* Bi2Si2O7 (C2/m): DFT (LDA) V/N 13 Å3/atom
* hexagonal VPt3 (P6_3/mmc), (0001) surface, 8.9 Å thick film: DFT (r2SCAN) density of states within about 0.2 eV of the Fermi energy 0.835 states/eV per atom, electron spin polarization in an energy window around EF 46.35 %, highest spin magnetic moment among all atomic sites 1.750 μ_B
* tetragonal WFe2Al (P4/mmm), (110) surface, 8.1 Å thick film: HSEsol (remark: doubtful: it includes the strain energy of another functional's geometry) surface energy σ 2.9 J m⁻²
* Mg4In2N (I41/amd), (110) surface, 7.7 Å film: DFT (r2SCAN) surface energy σ 1.0 J m⁻²
* triclinic VNb4O12 (P1), Nb-site Hf (Hf_Nb) (site 2 of 4), site fraction 1/8: DFT (r2SCAN) (remark: doubtful: the cell isn't fully relaxed) energy of substitution -1.6 eV
* tetragonal Zr4TaNbSi4 (P4/m): DFT (PBEsol) polycrystalline longitudinal sound velocity 6.616 km s⁻¹, polycrystalline shear wave velocity 3.955 km s⁻¹, elastic Debye temperature θD 503.9 K
* C14 Laves phase CaCd2, Ca-site Na (Na_Ca), site fraction 1/12: DFT (r2SCAN) density of states within about 0.4 eV of the Fermi energy 0.427 states/eV per atom
* A15 Nb3Al (Pm-3n), Sc substituting for Nb, 1 in 24: DFT (PBEsol) density of states within about 0.4 eV of the Fermi energy 1.189 states/eV per atom
* FeIr2Rh (I4/mmm): hybrid DFT (HSE06) calculated band-gap energy 0.0 eV
* La5Ga2 (C2/c), (001) surface, 4.3 Å film: PET-OMAD-S (machine-learned potential) surface energy σ 0.9 J m⁻²
* tetragonal HfZrAg (P4/mmm): hybrid DFT (HSE06) density of states within about 0.2 eV of the Fermi energy 0.348 states/eV per atom
* orthorhombic Ba2CdSb2 (Cmc2_1), (100) surface, 9.7 Å thick film: hybrid DFT (HSE06) electron affinity (EA) 2.7 eV
* Mg2ScPd (F-43m), (110) surface, 9.4 Å film: DFT (r2SCAN) density of states within about 0.2 eV of the Fermi energy 0.761 states/eV per atom
* tetragonal Fe4Co2SnSi (P-4m2), Sn-site Ge (Ge_Sn), x_Ge = 25%: DFT (r2SCAN) density of states within about 0.4 eV of the Fermi energy 0.612 states/eV per atom, electron spin polarization in an energy window around EF -36.66 %, net spin magnetisation per cell 47.56 μ_B, highest spin magnetic moment among all atomic sites 2.938 μ_B
* monoclinic FeCo3B4 (Pm), Co-site Ga (Ga_Co) (site 1 of 3), site fraction 1/12: DFT (r2SCAN) energy of substitution 2.3 eV
* RbNa2Au3Sb2 (R-3m): SevenNet-l3i5+D3(BJ) (machine-learned potential) elastic constant C44 16.65 GPa, maximum phonon frequency at Γ (simulation cell) 196.1 cm⁻¹, Poisson's ratio (Hill) 0.339, polycrystalline longitudinal sound velocity 2.413 km s⁻¹, polycrystalline shear wave velocity 1.192 km s⁻¹, elastic Debye temperature θD 133.9 K
* alpha-SnO (P4/nmm): DFT (LDA) V/N 17 Å3/atom; vs experiment: volume = 17.48 Å³/atom (diffraction)
* trigonal NbMo3SSe7 (P3m1), S-site Sb (Sb_S), site fraction 1/4: rVV10 density of states within about 0.4 eV of the Fermi energy 0.328 states/eV per atom
* trigonal LiBa3Ru2O9 (P-3m1), neutral Ba monovacancy (V_Ba) (site 2 of 2), calculated in a cell of 30 atoms: DFT (r2SCAN) average outward displacement of the defect's nearest neighbors 0.025 Å, maximum host-atom displacement 0.151 Å
* monoclinic IrCo7Ni2 (C2/m): DFT (PBEsol) lowest ω_opt(Γ) (< 0 if imaginary) 107.7 cm⁻¹
* rhombohedral PtPd4Se8 (R-3m), Pd-site Mo (Mo_Pd) (site 1 of 2), x_Mo = 25%: HSE12s density of states within about 0.4 eV of the Fermi energy 0.366 states/eV per atom
* monoclinic InGa4As4Sb (Cm), (010) surface, 8.2 Å thick film: DFT (PBEsol) electron affinity (EA) 4.0 eV
* tetragonal Fe2TlSe2 (I4/mmm), Fe-site Zn (Zn_Fe), site fraction 1/10: WC (remark: doubtful: the cells may differ in a second way, such as a distortion that only some of them made, so their differences needn't come from the stated change) density of states within about 0.4 eV of the Fermi energy 0.489 states/eV per atom, electron spin polarization in an energy window around EF -58.50 %
* Sr5Sn2, (001) film, about 8 Å thick, with Al for the outermost Sn: DFT (r2SCAN) calculated band-gap energy 0.0 eV
* tetragonal CuO (P4_2/mmc), Cu-site Pd (Pd_Cu), x_Pd = 25%: HSEsol density of states within about 0.4 eV of the Fermi energy 0.384 states/eV per atom
* rhombohedral Ba2SeTe (R-3m), (11-20) surface, 9.5 Å thick film: hybrid DFT (HSE06) ionization energy 4.5 eV
* tetragonal IrRhCo2 (I-4m2), (100) surface, 7.2 Å thick film: vdW-DF-cx workfunction 4.8 eV
* monoclinic Sn2PbGeSeTe3 (Pm): DFT (PBEsol) formation enthalpy -0.3 eV per atom
* monoclinic AlInBi4Se8 (P2/m): DFT (r2SCAN) (remark: doubtful: it relaxed to a cell whose proportions differ from the given one's by over 8%) formation enthalpy -0.4 eV per atom
* V3Mo2Rh (P4/mmm), (110) surface, 4.3 Å film: DFT (PBEsol) density of states within about 0.2 eV of the Fermi energy 1.375 states/eV per atom
* tetragonal FePt3 (P4/mmm): hybrid DFT (HSE06) density of states within about 0.4 eV of the Fermi energy 0.473 states/eV per atom, highest spin magnetic moment among all atomic sites 3.899 μ_B; vs experiment: FePt3 (Cu3Au type, Pm-3m): ordered moment = 3.3 μB (for Fe, 0 K, saturation moment)
* tetragonal Ti4TaRu5 (P4/mmm), (101) surface, 12.0 Å thick film: DFT (PBEsol) workfunction 3.8 eV